{"formula": "rock salt AgCl", "case": "based on the r2SCAN crystal structure", "expt.": "bulk modulus 44.1 GPa (298 K, adiabatic)", "xc": "AFQMC, under hydrostatic pressure", "remark": "in a supercell of 8 atoms, carried to the infinite crystal by the RPA", "compression modulus [GPa]": 54}
{"formula": "LiN3", "sg": "C2/m", "expt.": "bulk modulus 19.1 GPa (equation of state)", "xc": "LDA, Reuss's bound, as under hydrostatic pressure", "compression modulus [GPa]": 44}
{"formula": "CoPt3", "sg": "Pm-3m", "xc": "MS2", "compression modulus [GPa]": 262}
{"formula": "titanite-type CaSi2O5", "expt.": "bulk modulus 178.2 GPa (titanite structure, A2/a, isothermal, high-pressure phase, K' fixed at 4, high-pressure X-ray diffraction)", "xc": "PET-OMAD, Reuss's bound at 300 K, on a structure that the potential relaxed and DFT didn't", "compression modulus [GPa]": 155}
{"formula": "filled skutterudite CeRu4Sb12", "expt.": "bulk modulus 96.6 GPa (filled skutterudite, single crystal, 4.2 K, ultrasonic phase comparison)", "xc": "revPBE", "compression modulus [GPa]": 90}
{"formula": "Ca2N", "sg": "R-3m", "expt.": "bulk modulus 45 GPa (synchrotron powder XRD in a diamond-anvil cell at room temperature)", "xc": "RPBE", "compression modulus [GPa]": 32}
{"formula": "zircon-type LuPO4", "expt.": "bulk modulus 169.3 GPa (Hill average of elastic constants measured by Brillouin scattering)", "xc": "r2SCANh", "compression modulus [GPa]": 165}
{"formula": "rock-salt CsH", "sg": "Fm-3m", "expt.": "bulk modulus 8 GPa (powder, high-pressure X-ray diffraction)", "xc": "AM05", "compression modulus [GPa]": 9}
{"formula": "strontianite (SrCO3)", "sg": "Pnma", "expt.": "bulk modulus 64 GPa (Brillouin scattering)", "xc": "PBE0", "compression modulus [GPa]": 61}
{"formula": "ScAlO3 perovskite", "sg": "Pnma", "expt.": "bulk modulus 232 GPa (orthorhombic perovskite, 298 K)", "xc": "r2SCAN+rVV10", "compression modulus [GPa]": 233}
{"formula": "antifluorite Mg2Si", "expt.": "bulk modulus 55 GPa (Voigt average from measured stiffnesses)", "xc": "LDA", "compression modulus [GPa]": 59}
{"formula": "cubic Hf3N4", "expt.": "bulk modulus 227 GPa (powder, compression measurements)", "xc": "r2SCANh", "compression modulus [GPa]": 221}
{"formula": "Pt", "sg": "Fm-3m", "expt.": "bulk modulus 278 GPa (compressibility)", "xc": "vdW-DF2", "compression modulus [GPa]": 172}
{"formula": "θ-CuAl2", "sg": "I4/mcm", "expt.": "bulk modulus 117 GPa (powder, equation of state fit)", "xc": "PET-OMAD, Reuss's bound at 300 K, on a structure that the potential relaxed and DFT didn't", "compression modulus [GPa]": 91}
{"formula": "chalcopyrite CuAlS2", "sg": "I-42d", "expt.": "bulk modulus 99 GPa (chalcopyrite)", "xc": "vdW-DF2", "compression modulus [GPa]": 66}
{"formula": "chalcopyrite-type ZnSnP2", "expt.": "bulk modulus 69.4 GPa (chalcopyrite, 298 K)", "xc": "r2SCAN, Reuss's bound at 300 K", "compression modulus [GPa]": 72}